Calculated properties

Q: What does DFT-r2SCAN give for ThCo2Ni3 (P6/mmm)?
A: The average volume per atom is 13.7 Å^3/atom.

Task: estimate the DFT-PBE result for orthorhombic V3BC2 (Cmcm, No. 63).
Answer: shear modulus 190 GPa and tensile modulus 465 GPa

Q: What does DFT-PBE give for tetragonal CrSi2 (I4/mmm, No. 139)?
A: The magnetization M is 0.00 μ_B/atom.

Task: estimate the r²SCAN+rVV10 result for hexagonal Y2O2S.
Answer: magnetization M 0.00 μ_B/atom

Q: What does r²SCAN+rVV10 give for trigonal FeF2 (P-3m1, No. 164)?
A: The average volume per atom is 11.9 Å^3/atom.
In experiments on FeF2 (P42/mnm), the volume is 12.16 Å³/atom (diffraction).

Q: What does r²SCAN+rVV10 give for La2Ni2Se (R-3m)?
A: The average volume per atom is 22.9 Å^3/atom.

Q: What does DFT-r2SCAN give for monoclinic Sr5CuF12 (C2/m, No. 12)?
A: The average volume per atom is 15.7 Å^3/atom.

Task: estimate the DFT-HSE06 result for monoclinic HgWO4 (C2/c, No. 15).
Answer: computed Eg (direct) 4.20 eV, ρ_calc 8.86 g/cc and formation energy with respect to competing phases 9 meV/atom
In the lab, HgWO4 (C2/c) shows a density of 9.212 g/cm³ (monoclinic).

Q: What does DFT-r2SCAN give for tetragonal Li7TlBi2Te (I4mm, No. 107)?
A: The heat of formation is -0.67 eV atom⁻¹.

Task: estimate the DFT-r2SCAN result for LaHf2N3 (P-3m1) (no spin).
Answer: ρ_calc 11.10 g/cc, cohesion energy 7.02 eV atom⁻¹ and DOS(EF) 0.228 per eV per atom

Q: What does DFT-r2SCAN give for orthorhombic SrMnGe (Amm2, No. 38) (remark: the magnetic order is undecided)?
A: The maximum local moment m_max is 4.04 μ_B, the net magnetization is 0.22 T, the magnitude of the spin polarisation P at the Fermi energy is 2 % and the energy by which FM order is favored over the best competing order is -148 meV per magnetic atom.
As measured, SrMnGe (P4/nmm) has an ordered moment of 3.29 μB (for Mn, at a low temperature, by neutron diffraction).

Q: What does HSE06 with spin-orbit coupling give for rhombohedral Ra2BiPaO6 (R-3, No. 148)?
A: The computed band gap is 3.34 eV.

Q: What does DFT-r2SCAN give for trigonal BaMg2FeH6 (P-3m1, No. 164)?
A: The average volume per atom is 12.3 Å^3/atom.

Task: estimate the r²SCAN+U result for Cs2MgNiO4 (I-4).
Answer: average volume per atom 18.5 Å^3/atom

Q: What does PBE force theorem give for full-Heusler Co2FeGe (transition: Curie)?
A: The paramagnetic Curie temperature θp (force theorem) is 986 K, the spin-wave bandwidth (magnetic force theorem) is 578 meV and the force-theorem spin wave stiffness coefficient is 225 meV Å².

Q: What does DFT-r2SCAN give for rhombohedral SrTiO3 (R3m, No. 160)?
A: The ρ_calc is 5.09 g/cc and the cohesion energy is 6.45 eV atom⁻¹.
Experimentally, SrTiO3 (Pm-3m) has a density of 5.13 g/cm³ (specific gravity).

Task: estimate the r²SCAN with independent particles and HSE06's gap result for trigonal Li2SrMg(PO4)2 (P-3, No. 147) (gap: HSE06, wavelength: 589, thickness: 500).
Answer: polarization anisotropy of the absorption onset 0.29 eV, absorption coefficient at 589 nm 0.00 per μm, theoretical maximum solar cell efficiency for a film 500 nm thick 0.0 %, high-frequency dielectric constant ε∞ in the independent-particle approximation 2.69 and Abbe number (νd) 81.2

Q: What does DFT-PBE give for triclinic Li10Be2O7 (P-1, No. 2)?
A: The heat of formation is -2.01 eV atom⁻¹.

Q: What does DFT-r2SCAN give for tetragonal VW4Si2B (I4/mcm, No. 140)?
A: The ρ_calc is 13.54 g/cc, the formation energy with respect to competing phases is 40 meV/atom, the cohesion energy is 6.81 eV atom⁻¹ and the DOS(EF) is 0.48 per eV per atom.

Q: What does DFT-r2SCAN give for rhombohedral Cs2CuAlF6 (R-3m, No. 166)?
A: The magnetization M is 0.00 μ_B/atom.

Q: What does r²SCAN+U+rVV10 give for orthorhombic VF4 (Cmme, No. 67)?
A: The heat of formation is -2.94 eV atom⁻¹.
Measurements on VF4 (hexagonal) find a formation enthalpy of -1403.3 kJ/mol (298 K).

Q: What does DFT-r2SCAN give for rhombohedral LiTi2Se3 (R-3m, No. 166)?
A: The ρ_calc is 4.96 g/cc, the formation energy with respect to competing phases is 58 meV/atom, the cohesion energy is 4.40 eV atom⁻¹ and the DOS(EF) is 0.60 per eV per atom.

Q: What does DFT-HSE06 give for orthorhombic SrSeO3 (Pnma, No. 62)?
A: The computed Eg (direct) is 5.42 eV.

Q: What does DFT-r2SCAN give for Z-phase CrTaN?
A: The average volume per atom is 11.1 Å^3/atom.